Ba2BiTaO6 (space group R-3) (-1% biaxial strain in the (0001) plane) was studied in GGA-PBE, where its conduction-band effective mass equals 0.49 mₑ.

Al2PSb (space group R3m, no. 160) was studied in RPBE (remark: doubtful: it includes the strain energy of another functional's geometry), where its formation energy from the elements equals -0.31 eV atom⁻¹.

Within GGA-PBE, dolomite-type MgCdC2O6 ([1-100]–[0001] shear strain: +1.8%) is found to have a conduction-band effective mass of 0.89 mₑ.

Within GGA-PBE, Sn3Ge3N8 (space group R3) (remark: without LO-TO splitting) is found to have a maximum zone-center phonon frequency (no LO-TO splitting) of 776 cm-1.

wurtzite AlSb (space group P6_3mc, no. 186) was studied in r²SCAN (remark: without LO-TO splitting), where its maximum zone-center phonon frequency (no LO-TO splitting) equals 326 cm-1. Experiment gives AlSb (F-43m) a highest zone-centre phonon of 319 cm⁻¹ (infrared reststrahlen reflectivity).

Within GGA-PBEsol, Ta2N2PF (space group Pc, no. 7) is found to have a density of states within about 0.4 eV of the Fermi energy of 0.290 states/eV per atom.

Within GGA-PBEsol, chalcopyrite AgInSe2 is found to have a lattice parameter a of 6.061 Å, a unit cell dimension c of 11.87 Å, a crystallographic density D_x of 5.796 g/cm3, an avg. NN distance r_NN of 2.606 Å, a shortest Ag–X distance (X in the first shell) of 2.606 Å and a largest Ag–ligand distance in the first coordination shell of 2.606 Å. Experimentally, it has a = 6.102, c = 11.69 Å (chalcopyrite, 298 K) and a density of 5.81 g/cm³ (chalcopyrite, X-ray).

Se (space group P3_121, no. 152) was studied in DFT-LDA, where its calculated minimum direct energy gap equals 0.424 eV. Experimentally, Se (P3121) has a smallest direct gap of 1.95 eV (at an unstated temperature).

Sn4Ge3Si3 (space group Imm2, no. 44) (-0.75% uniaxial deformation along [001]) was studied in GGA-PBE (remark: doubtful), where its density of states within about 0.2 eV of the Fermi energy equals 0.076 states/eV per atom.

α-SnO ((001) in-plane biaxial strain of -1.2%) was studied in rev-vdW-DF2, where its energy relative to the unstrained structure equals 3.004 meV per atom and its half-trace of the in-plane stress tensor (compression negative) equals -2.056 GPa.

Within HSE06@PBE, Y2O3 (space group P-421c) (+0.8% biaxial strain in the (110) plane) is found to have a calculated E_gap of 4.92 eV. As measured, unstrained Y2O3 (cubic, Ia-3) has a band gap of 5.6 eV.

HfRe2 (space group P6_3/mmc, no. 194) was studied in GGA-PBEsol, where its lattice parameter a equals 5.224 Å, its unit cell dimension c equals 8.562 Å, its crystallographic density D_x equals 18.09 g/cm3, its avg. NN distance r_NN equals 2.721 Å, its shortest Re–X distance (X in the first shell) equals 2.533 Å and its largest Re–ligand distance in the first coordination shell equals 2.691 Å. Measurements on it find a = 5.254, c = 8.6 Å (C14).

Within PBE+D3(BJ), NbWMo2S8 (space group Pmm2, no. 25) (-3% uniaxial deformation along [100]) (remark: doubtful) is found to have a density of states within about 0.4 eV of the Fermi energy of 0.234 states/eV per atom.

Within GGA-PBEsol, Zr2Si (space group I4/mcm) (+3% biaxial strain in the (001) plane) is found to have a density of states within about 0.2 eV of the Fermi energy of 0.474 states/eV per atom, an energy relative to the unstrained structure of 26.66 meV per atom and a half-trace of the in-plane stress tensor (compression negative) of 7.406 GPa.

Ga2AlP3 (space group I-4m2, no. 119) (-0.5% uniaxial deformation along [100]) was studied in GFN1-xTB (tight binding), where its V/N equals 22.1 Å³/atom.

Within r²SCAN, Cr4S3Se3 (space group R3) (-0.8% uniaxial strain along [0001]) is found to have an orientationally averaged effective hole mass (harmonic average) of 0.688 mₑ, a largest local spin magnetic moment μ_spin of 2.981 μ_B, an energy relative to the unstrained structure of 0.320 meV per atom and a uniaxial stress (tension positive) of -0.681 GPa.

Within SevenNet-l3i5 (machine-learned potential), Pb3S2Se (space group I4/mmm, no. 139) (remark: without LO-TO splitting) is found to have a maximum zone-center phonon frequency (no LO-TO splitting) of 175 cm-1.

Within WC, Co8Si3Ge (space group Pm, no. 6) (remark: doubtful: the average over energy may be far from the value at the Fermi level itself, and can even change the other way) is found to have a density of states within about 0.4 eV of the Fermi energy of 1.004 states/eV per atom.

Within HSE06@PBE, In4GaP5 (space group Imm2, no. 44) (-3.6% strain along [001], no Poisson relaxation) is found to have a calculated E_gap of 1.56 eV. In experiments on unstrained Ga0.2In0.8P (alloy, F-43m), the band gap is 1.54 eV (single crystal, 300 K, direct, absorption).

Cd2Hg2S3Se (space group P3m1, no. 156) was studied in rev-vdW-DF2, where its formation energy from the elements equals -0.46 eV atom⁻¹.

Within PET-OMat-S (machine-learned potential), Ti2WMoAl12 (space group P4/mmm, no. 123) is found to have a V/N of 15.4 Å³/atom.

W3MoSe8 (space group Pmm2, no. 25) (1.5 GPa) was studied in PBE+D3(BJ), where its orientationally averaged effective hole mass (harmonic average) equals 0.821 mₑ.

Co2AgCu (space group R3m, no. 160) ((0001) in-plane biaxial strain of +2%) was studied in EAM (force field), where its energy relative to the unstrained structure equals 7.308 meV per atom and its half-trace of the in-plane stress tensor (compression negative) equals 4.297 GPa.

TiTaSiGe (space group Pmmm, no. 47) was studied in PET-OMat-S (machine-learned potential), where its lowest ω_opt(Γ) (< 0 if imaginary) equals -35.42 cm-1.

Within PBE+D3(BJ), WMoS4 (space group P-6m2, no. 187) ((0001) plane strained biaxially by +2.4%, remaining dimensions unchanged) is found to have a conduction-band effective mass of 0.62 mₑ.

Within r2SCAN+rVV10, wurtzite MgTe is found to have a V/N of 33.4 Å³/atom. Experiment gives it a volume of 32.42 Å³/atom (diffraction).

SrCaO2 (space group R-3m) (-1.2% uniaxial strain along [0001]) was studied in HSE06+D4, where its calculated E_gap equals 4.92 eV.

zinc-blende SnC (space group F-43m, no. 216) was studied in r²SCAN (remark: without LO-TO splitting), where its maximum zone-center phonon frequency (no LO-TO splitting) equals 560 cm-1.

Within HSE06@PBE, InGa3O6 (space group Cm) (-2% uniaxial strain along [100]) is found to have a calculated E_gap of 3.33 eV. As measured, (In0.25Ga0.75)2O3 (alloy) has a band gap of 4.55 eV (PLD film).

Within HSE06@PBE, Sr3GeTe (space group P3m1, no. 156) is found to have a calculated E_gap of 1.03 eV.

GeSi3 (space group R3m, no. 160) ((0001) plane strained biaxially by +2%, remaining dimensions unchanged) was studied in HSE03, where its calculated minimum direct energy gap equals 1.221 eV.

Within MACE-MPA-0 (machine-learned potential), Sr2HfZrO6 (space group C2/m) is found to have a V/N of 14.2 Å³/atom.